Computed values

Q: What does GGA-PBEsol give for orthorhombic MgNi2As (space group Cmcm, #63)?
A: The V/N is 14 Å3/atom.

Task: estimate the r²SCAN0 result for monoclinic Zr4Pt4SnGeSi2 (space group Pm, #6).
Answer: V/N 19 Å3/atom

Task: estimate the DFT-LDA result for tetragonal AlGaPAs (space group I-4m2, #119).
Answer: V/N 17 Å3/atom

Q: What does PET-OMat-S+D3(BJ) (machine-learned potential) give for monoclinic HfTeSe4 (space group C2/m, #12)?
A: The V/N is 26 Å3/atom.

Q: What does HSE give for trigonal KIrS2 (space group P-3m1, #164)?
A: The V/N is 20 Å3/atom.

Task: estimate the r²SCAN result for orthorhombic HfRhAl (space group Pnma, #62).
Answer: V/N 17 Å3/atom

Task: estimate the CHGNet 0.3.0 (machine-learned potential) result for hexagonal LaCo2 (space group P6/mmm, #191).
Answer: V/N 19 Å3/atom

Task: estimate the GGA-PBEsol result for tetragonal ZrNbMo2Cr4C4 (space group I4mm, #107).
Answer: V/N 11 Å3/atom

Q: What does SevenNet-l3i5 (machine-learned potential) give for monoclinic NaRuBi2O6 (space group P21/c, #14) (remark: not the ground state)?
A: The V/N is 14 Å3/atom.

Task: estimate the GGA-PBEsol result for tetragonal FeZn2 (space group I41/amd, #141).
Answer: V/N 12 Å3/atom

Experiment gives Ti2Ga (P63/mmc) a volume of 16.15 Å³/atom (diffraction).
Task: estimate the r²SCAN result for Ti2Ga (space group Cmcm).
Answer: V/N 16 Å3/atom

In the lab, C4N2H12Cl (P21/c) shows a volume of 8.97 Å³/atom (100 K, diffraction).
Task: estimate the GGA-PBEsol result for monoclinic C4N2H12Cl (space group P21/c, #14).
Answer: V/N 9 Å3/atom